Q: What does r2SCAN+rVV10 give for InGa3Se3S [P3m1] (+2% biaxial strain in the (0001) plane)?
A: The volume per atom is 26 Å3/atom.

Task: estimate the LDA result for PtVS4 [P2/m, #10] (at 2 GPa).
Answer: density of electronic states g(E) within roughly 0.2 eV on either side of the Fermi level 0.447 states/eV per atom, DOS spin polarization near EF 67.55 % and maximum local spin moment 0.937 Bohr magnetons

Task: estimate the PBEsol result for SnSi5Ge6 [Pmm2] (-1% uniaxial strain along [100]).
Answer: strain energy 0.983 meV atom⁻¹ and uniaxial stress σ (positive in tension) -1.354 GPa

Task: estimate the PBE result for a 2D sheet of MnCl2 (manganese(II) chloride).
Answer: maximum local spin moment 4.464 Bohr magnetons

Task: estimate the HSE06 result for Ti2CaSrO6 [I-42m, #121] (-1.2% biaxial strain in the (001) plane).
Answer: calculated minimum direct energy gap 3.702 eV

Q: What does PET-OMAD-S (machine-learned potential) give for Mg2AsI [R3m] (-3% biaxial strain in the (0001) plane)?
A: The strain energy is 15.07 meV atom⁻¹ and the mean in-plane stress (negative in compression) is -2.628 GPa.

Q: What does MACE-MPA-0 (machine-learned potential) give for CdY [Pm-3m, #221]?
A: The volume per atom is 26 Å3/atom.
As measured, it has a volume of 25.72 Å³/atom (diffraction).

Q: What does PBEsol give for TiNbHfN3 [Imm2, #44]?
A: The ρ is 9.574 g cm⁻³, the average nearest-neighbour interatomic distance is 2.156 Å, the a-axis lattice constant is 3.086 Å, the unit cell dimension b is 4.358 Å, the lattice parameter c is 9.320 Å and the mean bond length between the Nb site and its 6 nearest neighbours is 2.212 Å.

Q: What does PBE give for antifluorite lithium oxide (+0.8% biaxial strain in the (111) plane)?
A: The volume per atom is 8 Å3/atom.
As measured, unstrained Li2O (Fm-3m) has a volume of 8.22 Å³/atom (diffraction).

Q: What does PET-OMAD-S (machine-learned potential) give for Ni4SiGe3 [Pm, #6] (-2% biaxial strain in the (001) plane)?
A: The strain energy is 7.251 meV atom⁻¹ and the mean in-plane stress (negative in compression) is -4.592 GPa.

Task: estimate the HSE06 result for InCu2ScO4 [P-3m1, #164] (-2% uniaxial strain along [1-100]).
Answer: calculated minimum direct energy gap 2.895 eV

Q: What does PBEsol give for MgCd5S2Se4 [P3m1, #156]?
A: The calculated Eg is 0.8 eV.

Q: What does PBEsol give for GaSc2N3 [P-3m1, #164] (on the lattice of Sc2InN3)?
A: The average nearest-neighbour interatomic distance is 2.257 Å and the mean bond length between the Ga site and its 6 nearest neighbours is 2.232 Å.

Task: estimate the WC result for Zn3V [Pm-3m, #221] (-1.5% biaxial strain in the (001) plane).
Answer: density of electronic states g(E) within roughly 0.2 eV on either side of the Fermi level 0.448 states/eV per atom, average vF 3.827 10⁵ m/s, strain energy 4.460 meV atom⁻¹ and mean in-plane stress (negative in compression) -3.814 GPa

Task: estimate the LDA result for TiSi5N8 [I-4, #82] (at 3 GPa).
Answer: volume per atom 10 Å3/atom

Q: What does HSE06@PBE give for PbSnMgBr6 [P312, #149] (at 2 GPa)?
A: The calculated minimum direct energy gap is 2.614 eV.

Q: What does PBE give for PbAu2P2 [Cmcm, #63] (+1.5% biaxial strain in the (010) plane)?
A: The density of electronic states g(E) within roughly 0.2 eV on either side of the Fermi level is 0.353 states/eV per atom, the strain energy is 4.958 meV atom⁻¹ and the mean in-plane stress (negative in compression) is 2.313 GPa.

Task: estimate the r2SCAN+rVV10 result for In6AlAs4Sb3 [Imm2] (+1% biaxial strain in the (001) plane).
Answer: calculated minimum direct energy gap 0.223 eV

Q: What does LAK give for PtCo4Ge [P-6m2, #187] (on the lattice of Co4NiGe)?
A: The calculated Eg is 0.0 eV.

Q: What does SevenNet-l3i5 (machine-learned potential) give for FeTe (iron telluride) [P63/mmc, #194]?
A: The volume per atom is 18 Å3/atom.
Experiment gives it a volume of 17.67 Å³/atom (diffraction).

Task: estimate the rev-vdW-DF2 result for SnPbCS [P3m1, #156] (remark: without LO-TO splitting).
Answer: top zone-centre optical mode 583 cm^-1

Task: estimate the GW (G0W0 from PBE) result for tetragonal barium carbide.
Answer: calculated minimum direct energy gap 4.057 eV

Task: estimate the PBE result for RhCo [P-6m2, #187] (on the lattice of CoFe) (remark: doubtful).
Answer: maximum local spin moment 1.146 Bohr magnetons

Task: estimate the GW (G0W0 from LDA) result for β-lithium antimonide.
Answer: calculated Eg 1.4 eV
In the lab, it shows a band gap of 1.25 eV (β).